First-principles data

crystal; symmetry; system; functional; remark; result; experiment
AlAgAs₂P₂; C2, no. 5; -; HSE06@PBE; -; calculated Eg^dir 1.898 eV; -
Ge₂Sb₂Te₅; P1, no. 1; ordering with P1 symmetry, 44% of pairs unlike; DFT-PBE; -; "mass density 5.924 g cm⁻³; mean nearest-neighbour (NN) spacing 2.873 angstrom; lattice parameter along the a axis 7.483 angstrom; b lattice parameter 7.590 angstrom; unit-cell parameter c 11.37 angstrom"; Ge2Sb2Te5 (phase not stated): density 6.15 g/cm³ (approximate)
BaNCSCl; P2₁/m, no. 11; -; HSE06@PBE; -; calculated Eg 5.33 eV; -
rock-salt YSb; Fm-3m; -; DFT-PBEsol; -; volume per atom 28.6 Å3/atom; volume 29.28 Å³/atom (diffraction)
Hf₂GeSiO₈; I4̄, no. 82; -; WC; -; calculated Eg^dir 4.409 eV; -
Ni6AuCu2Sn3; Immm; -; MACE-MPA-0 (machine-learned potential); -; bulk elastic modulus 151 GPa; -
CrYO₃; Pm3̄m, no. 221; -; DFT-PBEsol; not the ground state; "mass density 5.837 g cm⁻³; mean nearest-neighbour (NN) spacing 2.043 angstrom; lattice parameter along the a axis 3.774 angstrom; average distance from the Cr site to its 6 nearest neighbors 1.887 angstrom"; CrYO3 (Pnma): density 5780 kg/m³, or 5.78 g/cm³
CoFe₂Cr; I4/mmm, no. 139; -; MACE-MPA-0 (machine-learned potential); without LO-TO splitting; top zone-centre optical mode 220 1/cm; -
L12 Fe3Pt; Pm-3m; +2% biaxial strain in the (001) plane; CHGNet 0.3.0 (machine-learned potential); -; volume per atom 13.0 Å3/atom; unstrained Fe3Pt (Pm-3m): volume 14.49 Å³/atom (diffraction)
Zr2Rh2BiSb; R3m; +1.5% uniaxial strain along [0001], other dimensions held; DFT-PBE; -; "mean nearest-neighbour (NN) spacing 2.751 angstrom; minimum first-shell distance around Bi 2.797 angstrom; longest Bi–neighbour distance in the first coordination sphere 2.837 angstrom"; -
WTe2; -; sheet; DFT-PBE; -; ionization potential 4.70 eV; -
SnCaSc₂O₆; R3, no. 146; -; DFT (LDA); doubtful: it includes the strain energy of another functional's geometry; E_f -3.29 eV per atom; -
epsilon-InSe; -; +3% equibiaxial strain in (0001), other strain components zero; r²SCAN+rVV10; -; calculated Eg^dir 0.247 eV; unstrained InSe (P-6m2): band gap 1.31 eV (4 K, near-band-edge photoluminescence peak)
Cu₄AuPd₃; Pmm2, no. 25; -; DFT-r2SCAN; doubtful: it includes the strain energy of another functional's geometry; E_f -0.10 eV per atom; -
Ag₅PS₄Cl₂; Amm2, no. 38; -; DFT-r2SCAN; -; me* 0.26 m₀; -
TaVN2; P4/mmm; at 2.5 GPa; DFT (LDA); -; volume per atom 9.4 Å3/atom; -
Sn₅Te₄; I4/mmm, no. 139; -; PBE+SOC; -; mean density of states in a window of roughly ±0.2 eV centred on EF 0.424 states/eV per atom; -
HgCd₄Te₅; Cm, no. 8; -; MACE-MPA-0+D3(BJ) (machine-learned potential); without LO-TO splitting; top zone-centre optical mode 148 1/cm; -
hexagonal GaP; -; -; GW (G0W0 from PBE); -; calculated Eg 1.91 eV; GaP (P63mc): band gap 2.19 eV (nanostructure, film, 10 K, photoluminescence excitation)
GeSi2; Imma; -; GFN1-xTB (tight binding); without LO-TO splitting; top zone-centre optical mode 441 1/cm; -
bcc W; -; -; DFT-PBE; -; "mean density of states in a window of roughly ±0.2 eV centred on EF 0.447 states/eV per atom; ⟨vF⟩ 7.998 10⁵ m/s; GH 152.9 GPa; isotropic Young's modulus in the Voigt–Reuss–Hill (VRH) scheme 393.2 GPa; C11 521.6 GPa; C12 198.9 GPa"; shear modulus 158 GPa, Young's modulus 410 GPa (bcc), C11 502 GPa (single crystal, 298 K), C12 204.4 GPa (bcc, 298 K)
Ga₂Ru; Fddd, no. 70; -; DFT-r2SCAN; -; ΘD (elastic) 446.2 K; Debye temperature 450 K (orthorhombic TiSi2 type, ceramic, from elastic constants, ultrasonic pulse echo)
ZrHf₂O₆; Immm, no. 71; at 9 gigapascals; HSE06@PBE; -; calculated Eg^dir 5.595 eV; -
Cd4SSe3; Cm; -; PBE0@PBE; -; calculated Eg^dir 2.222 eV; -
thiospinel CuIr2S4; Fd-3m; -; DFT (LDA); -; volume per atom 16.5 Å3/atom; volume 17.05 Å³/atom (295 K, diffraction)
Ti₃HfSi₈; C222, no. 21; (001) biaxial strain, ε = +2%; DFT-r2SCAN; -; mean density of states in a window of roughly ±0.4 eV centred on EF 0.334 states/eV per atom; -
YSc₅N₆; C2/m, no. 12; -; PET-OMat-S (machine-learned potential); -; "GH 141.5 GPa; isotropic Young's modulus in the Voigt–Reuss–Hill (VRH) scheme 338.2 GPa; ν (Hill average) 0.195; aggregate compressional wave velocity VP 9.050 km/s; polycrystalline shear wave velocity 5.571 km/s; ΘD (elastic) 797.8 K"; -
SnHfO₄; C2/m, no. 12; -; DFT-PBE; -; average distance from the Sn site to its 6 nearest neighbors 2.096 angstrom; -
TaRbO₃; Amm2, no. 38; -; GW (G0W0 from PBE); -; calculated Eg 3.65 eV; -
Li2HfO3; C2/m; +1% biaxial strain in the (001) plane; DFT (LDA); -; "lattice parameter along the a axis 9.435 angstrom; b lattice parameter 4.165 angstrom; unit-cell parameter c 3.139 angstrom; mass density 6.473 g cm⁻³; mean nearest-neighbour (NN) spacing 1.963 angstrom; minimum first-shell distance around O 1.908 angstrom"; unstrained Li2HfO3 (Cc): density 6.54 g/cm³ (directly measured, not X-ray density)
WCrB8; C2/m; -; DFT-PBE; -; E_f -0.19 eV per atom; -
HfCl₄; P2/c, no. 13; -0.5% [001] uniaxial strain; PBE+D3(BJ); -; "strain energy Es 0.183 meV per atom; σ (uniaxial, tension positive) -0.175 GPa"; -